Simulation summary

At the PBEsol level, In1 Pd3 Sc4 [R-3m, #166] shows a V/N of 18 Å³/atom.

At the PBEsol level, Cu1 Zr1 [Cm, #8] shows a V/N of 17 Å³/atom.

At the HSE06 level, Ni1 Pt1 Ta5 Ti1 [Pmm2, #25] shows a V/N of 16 Å³/atom.

At the rev-vdW-DF2 level, Cu2 O5 Ru1 [I4mm, #107] (under biaxial strain of -2.4% in the (001) plane) shows a V/N of 16 Å³/atom.

At the PBEsol level, Ag2 Cd1 S2 Se2 Si1 [C2, #5] (uniaxially strained by +0.8% along [010]) shows a V/N of 23 Å³/atom.

At the rev-vdW-DF2 level, ZrSeTe [P-1] shows a V/N of 28 Å³/atom.

According to r2SCAN+D3(BJ), C₁₂H₁₂S₄ [P2₁/c, #14] has a V/N of 10 Å³/atom. Measurements on it find a volume of 10.66 Å³/atom (296 K, diffraction).

According to PET-MAD-S 1.6 (machine-learned potential), Cd1 Sn1 Te4 Zn2 [I-4, #82] (under biaxial strain of +0.75% in the (001) plane) has a V/N of 34 Å³/atom.